DFT results

Task: estimate the HSE06 result for lithium barium copper telluride (LiBaCuTe2) [Fddd, No. 70].
Answer: calculated band-gap energy 1.33 eV

As measured, AlP (F-43m) has a band gap of 2.45 eV (300 K, indirect absorption edge).
Task: estimate the HSE06 result for aluminum phosphide (AlP) [Pbca, No. 61].
Answer: calculated band-gap energy 2.73 eV